Computed values

compound & symmetry & system & theory & remark & result & measured \\
\hline
Li4BaBi2 & R-3m & - & PET-OMAD-S (machine-learned potential) & - & second-order elastic constant C44 15.38 GPa; ν_VRH 0.204; polycrystalline longitudinal elastic wave velocity v_l 3.137 km/s; polycrystalline transverse sound velocity 1.912 km/s; Debye temperature Θ_D from the average sound velocity 214.2 K & - \\
MgZnS2 & I-42d & ε = +3% along [110], all other strain components zero & HISS & - & computed band-gap energy 4.28 eV & - \\
MgCdZnSeS2 & C2 & - & r²SCAN & - & computed band-gap energy 2.22 eV & - \\
TaMo & Fd-3m & - & r²SCAN & - & formation enthalpy -0.09 eV atom⁻¹ & - \\
GeBi2SeTe3 & R3m & +1.2% biaxial strain in the (11-20) plane & rVV10 & without LO-TO splitting & highest-frequency Γ mode without LO–TO splitting 166 cm-1 & - \\
Ca2ZnAl6 & C2/m & - & HISS & - & average volume per atom 20.2 A^3/atom & - \\
LuPt2Al3 & P6/mmm & - & SOGGA & - & average volume per atom 16.7 A^3/atom & - \\
Mg2CdZnTe4 & I-42m & - & LC-ωPBE & - & average volume per atom 31.5 A^3/atom & - \\
ScTi2N & Cmmm & - & r²SCAN & - & formation enthalpy -1.04 eV atom⁻¹ & - \\
Ga5P2As2Sb & R3m & - & r²SCAN & - & average volume per atom 22.9 A^3/atom & - \\
MgLaZnIn2 & I-4m2 & - & PBEsol & - & D(E) averaged from about 0.2 eV below to about 0.2 eV above E_F 0.288 states/eV per atom; shear modulus (VRH average) 32.47 GPa; E_VRH 82.29 GPa; second-order elastic constant C11 90.14 GPa; second-order elastic constant C12 43.63 GPa; second-order elastic constant C13 41.85 GPa & - \\
MgInBr2Cl & P4/mmm & +2% uniaxial strain along [110] & r²SCAN & - & strain energy per atom 1.343 meV per atom; uniaxial stress (tension positive) 0.768 GPa & - \\
Ti2AgAl3 & P3m1 & - & vdW-DF-C09 & - & average volume per atom 16.7 A^3/atom & - \\
Ba3MgO & Pm-3m & (001)-plane biaxial strain: +2% & SevenNet-0 (machine-learned potential) & - & strain energy per atom 3.566 meV per atom; average in-plane stress (tensile positive) 0.772 GPa & - \\
CoIr3Sb4Te4 & R3 & (0001)-plane biaxial strain: +1.2% & PET-OMat-S (machine-learned potential) & - & strain energy per atom 4.381 meV per atom; average in-plane stress (tensile positive) 2.545 GPa & - \\
BaHfN2 & I-42d & - & RS-DDH & - & computed band-gap energy 3.30 eV & BaHfN2 (P4/nmm): band gap = 2.17 eV (polycrystal, optical absorption edge) \\
TiV2S4Se2 & P-3m1 & at the lattice parameters of TiSn2S4Se2 & rVV10 & - & magnetic moment 0.24 μB per atom & - \\
RbAgSc2S4 & P-6m2 & on the lattice of RbKSc2S4 & r²SCAN & - & lowest optical phonon frequency at Γ (imaginary shown as negative) -30.57 cm-1; average high-frequency dielectric constant 5.913; directionally averaged long-wavelength refractive index 2.432; linear birefringence (e-ray index minus o-ray index) -0.234 & - \\
AgGaSe2O8 & C2/m & (001)-plane biaxial strain: -1% & r²SCAN & - & maximum first-shell bond length around selenium 1.667 Å; strain perpendicular to the (001) plane 0.791 % & - \\
CdNbIr2 & P4/mmm & - & r²SCAN & - & lowest optical phonon frequency at Γ (imaginary shown as negative) 70.76 cm-1 & - \\
Zr3Nb2WN6 & P3m1 & - & r²SCAN & - & ab-plane electron-phonon resistivity at 300 K 91.00 μΩ-cm; ρ_c (phonon-limited, 300 K) 322.4 μΩ-cm; electron-phonon mass enhancement parameter λ 0.964; electronic mean free path at T = 300 K 1.793 nm & - \\
Nb4ZnGaC2 & P-6m2 & - & HSE06 & - & D(E) averaged from about 0.2 eV below to about 0.2 eV above E_F 0.317 states/eV per atom & - \\
Y6Zn3AlGa2 & Immm & ε = +3.6% along [001], all other strain components zero & HSE06 & - & D(E) averaged from about 0.4 eV below to about 0.4 eV above E_F 0.486 states/eV per atom; strain energy per atom 11.86 meV per atom; uniaxial stress (tension positive) 4.420 GPa & - \\
Hf4AlB2Te & P-6m2 & at the lattice parameters of Hf4AlC2Te & AM05 & - & D(E) averaged from about 0.2 eV below to about 0.2 eV above E_F 0.556 states/eV per atom & - \\